Pb2Cu3B4O11 (P2/c): calculated and measured properties

Volume. Calculations give 11.78 Å³/atom with r²SCAN and 11.8 Å³/atom with r²SCAN+U. Measurements give 11.62 Å³/atom (153 K, diffraction).